RuO2 (space group Pa-3)
functional: AM05
isotropic modulus of rigidity: 161 GPa
E (polycrystalline average): 411 GPa
effective isotropic Poisson ratio: 0.279
elastic stiffness c11: 502 GPa
elastic stiffness c12: 214 GPa
elastic stiffness c13: 214 GPa

Mn₄Nb₂O₉ (space group P3̄c1)
functional: PBE+D3
remark: D3 may have made this false
Mn spin moment: 3.94 Bohr magnetons
expt.: ordered moment = 5 μB (trigonal, for Mn, 4.2 K)

L21 Ru₂MnGe
functional: DFT-PBE
cell volume per atom: 13.5 Å³ per atom

Rb₂Cu₂TiS₄ (space group P4₂/mcm)
functional: PBE0
calculated electronic band gap: 3.33 eV
expt.: band gap = 2.19 eV (optical absorption)

L12 LuPt₃
functional: r2SCAN+rVV10
cell parameter a: 4.034 Å
expt.: a = 4.027 Å (X-ray powder diffraction)

delta-MoN (space group P63mc)
functional: BEEF-vdW
elastic stiffness c33: 700 GPa
elastic stiffness c44: 240 GPa
elastic stiffness c66: 169 GPa

MnGeP₂ (space group I4̄2d)
functional: BEEF-vdW
remark: in its own antiferromagnetic order
magnetic moment: 0.00 μ_B/atom

Mo₅Ge₃ (space group P6₃/mcm)
functional: BEEF-vdW, with its ensemble's spread
enthalpy of formation: 0.01 eV/atom

monticellite (CaMgSiO₄) (space group Pnma)
functional: RPBE
bulk modulus K: 90 GPa
expt.: bulk modulus = 113 GPa (monticellite, single crystal, pressure derivative assumed 4, static compression XRD)

La2O2Te (space group I4/mmm)
functional: r2SCAN+rVV10, corrected for spin-orbit coupling
enthalpy of formation: -3.34 eV/atom

HgIn₂S₄ (space group Fd3̄m)
functional: PBE+D3
calculated electronic band gap: 0.49 eV
expt.: band gap = 2.0 eV (spinel, 300 K, direct, optical)

3R-AgInO₂
functional: r2SCANh
calculated electronic band gap: 1.50 eV
expt.: band gap = 1.92 eV (α, delafossite)

antifluorite Rb₂O (space group Fm3̄m)
functional: BEEF-vdW, with its ensemble's spread
enthalpy of formation: -0.95 eV/atom
expt.: formation enthalpy = -1.171 eV/atom (298 K)

tetragonal FeTe (space group P4/nmm)
functional: LAK
enthalpy of formation: -0.12 eV/atom

chalcopyrite CdSiAs₂ (space group I4̄2d)
functional: r2SCANh
enthalpy of formation: -0.22 eV/atom
expt.: formation enthalpy = -0.193 eV/atom

C15 HfCo₂ (space group Fd3̄m)
functional: r2SCANh
cell volume per atom: 13.8 Å³ per atom
expt.: volume = 13.68 Å³/atom (diffraction)